Simulation summary

## BaSrTi2O6 [P4mm], neutral Ti monovacancy (V_Ti) (site 1 of 2), supercell of 30 atoms
PBE+U results
M_tot per cell: 3.997 μ_B
largest local spin magnetic moment μ_spin: 0.625 μ_B

## CuAl4 [Immm]
PBEsol results
average DOS within approximately ±0.2 eV of the Fermi level: 0.402 states/eV per atom

## TiSiO4 [F-43m], Bi incorporated on the Si sublattice (Bi_Si), 1 of 4 replaced
AM05 results
computed largest gap near EF: 3.034 eV
computed E_gap (HOMO-LUMO): 0.345 eV

## Al3As2Sb (11-20) [P3m1], t_film = 6.2 Å
HSE06@PBE results
computed Eg: 0.66 eV

## wurtzite ZnTe (11-20) [P63mc], t_film = 8.7 Å
HSE06 results
computed Eg: 2.86 eV
observed: ZnTe (P63mc): optical gap = 3.13 eV (nanostructure, 1.5 nm, (11-20) face, UV-Vis absorption)

## ZnGeN2 (010) [P21/c], t_film = 12.7 Å
PBEsol results
E_vac − E_VBM: 5.87 eV

## Cr3Ga [Pm-3n]
r2SCAN results
average DOS within approximately ±0.4 eV of the Fermi level: 0.632 states/eV per atom

## ordered Ba0.5Sr0.5Cl2 (101) [P4/mmm], t_film = 4.1 Å
r2SCAN results
computed direct band gap: 5.751 eV

## In4PAs3 [R3m], S substituting for As (site 1 of 3), 1 in 12
r2SCAN results
a: 4.297 angstrom
cell parameter along the c axis: 41.91 angstrom
mean distance between the dopant and its 4 nearest neighbours: 2.663 angstrom
change in average atomic volume: 0.523 %

## TiNiAl2 [I4/mmm]
PBE results
net magnetic moment μ: 0.27 Bohr magnetons per atom

## LaY3O4I4 [I4mm]
vdW-DF-cx results
computed Eg: 3.32 eV

## CuPt-ordered InGaAs2 [R3m], (11-20) surface, 8.3 Å film
PBE+D3(BJ) results
remark: doubtful: it includes the strain energy of another functional's geometry
surface energy per unit area: 0.66 J/m2

## Ti6BSi2 [P-62m]
PBEsol results
a: 6.727 angstrom
cell parameter along the c axis: 3.279 angstrom
theoretical density: 4.576 g/cm³
average nearest-neighbour interatomic distance: 2.479 angstrom
mean bond length at the Si site for 9-fold coordination: 2.627 angstrom
observed: a = 6.803, c = 3.337 Å (polycrystal, 295 K, X-ray diffraction)

## orthorhombic PdS2 [Pbca], freestanding sheet, 1L nanosheet
r²SCAN+rVV10 results
electron affinity (EA): 4.31 eV

## MgAgN (010) [Pnma], t_film = 7.1 Å
PET-OMAD-S (machine-learned potential) results
surface energy per unit area: 1.17 J/m2

## Pb3Sn2SeSTe3 [C2]
PBE results
remark: doubtful: it includes the strain energy of another functional's geometry
ΔE_mix vs. Imm2 Pb3Sn2Se2Te3 and Imm2 Pb3Sn2S2Te3: 0.498 meV/atom

## NbMoN2 [P-6m2], (11-20) surface, 8.9 Å film
PBE results
average nearest-neighbour interatomic distance: 2.100 angstrom
separation of the film's two opposite outermost atomic planes: 7.376 angstrom
shortest nearest-neighbor distance: 2.023 angstrom

## PtNiGeSi [Pmc21], (010) surface, 11.8 Å film
PBEsol results
average nearest-neighbour interatomic distance: 2.350 angstrom
separation of the film's two opposite outermost atomic planes: 10.48 angstrom
shortest nearest-neighbor distance: 2.307 angstrom

## MoSeTe [P-3m1], sheet, 3 layers
PBE+D3(BJ) results
average nearest-neighbour interatomic distance: 2.597 angstrom
separation of the outermost nuclei along the surface normal: 16.75 angstrom
average interlayer spacing: 6.628 angstrom

## ZrPtSi2 [Pmn21]
PBEsol results
average DOS within approximately ±0.4 eV of the Fermi level: 0.330 states/eV per atom

## SnWO5 [Pmc21]
LDA results
bulk modulus K: 145 GPa

## SiGe [P21]
HSE06@PBE results
computed Eg: 1.37 eV
observed: Si0.5Ge0.5 (alloy, amorphous): optical gap = 1.43 eV (film, hydrogenated a-Si,Ge:H, about 50 at.% Ge, magnetron sputtered, Tauc plot)

## Zr4CN3 (010) [C2/m], t_film = 6.5 Å
PET-OMat-S (machine-learned potential) results
surface energy per unit area: 2.53 J/m2

## GeHf5N8 [Pm]
SevenNet-l3i5 (machine-learned potential) results
Voigt–Reuss–Hill shear modulus: 39.55 GPa
Young's modulus (Voigt–Reuss–Hill average): 106.9 GPa
Poisson's ratio (Voigt–Reuss–Hill average): 0.351